Sc2Sr3O5I2 in I213; r²SCAN+rVV10; hole mass in the heaviest direction: 2.15 mₑ; holes' distance to the next band at their edge: 0.38 eV; electrons' least distance to the next band, among the states near their edge: 0.59 eV; holes' least distance to the next band, among the states near their edge: 0.16 eV; distance from the electrons' edge to the other spin's: 0.00 eV; distance from the holes' edge to the other spin's: 0.00 eV
GaCaGe in P63/mmc; DFT-PBEsol; volume: 21.5 Å³/atom; vs expt.: volume 22.31 Å³/atom (diffraction)
MgPd6PbB in P4/nmm; a learned potential, quasi-harmonic to first order, on a structure that the potential relaxed and DFT didn't; mean linear thermal expansion at 300 K by a learned potential: 11.6 10⁻⁶/K; mean linear thermal expansion from 300 to 1000 K by a learned potential: 12.2 10⁻⁶/K; mean Grüneisen parameter at 300 K by a learned potential: 2.12; thermal pressure coefficient at 300 K by a learned potential: 5.43 MPa/K; thermal expansion along a at 300 K by a learned potential: 11.6 10⁻⁶/K; thermal expansion along b at 300 K by a learned potential: 11.6 10⁻⁶/K
ordered Sr0.5Ca0.5O in P63/mmc; DFT-r2SCAN; density: 4.34 g/cm³; energy above competing phases: 58 meV/atom; cohesive energy: 5.42 eV/atom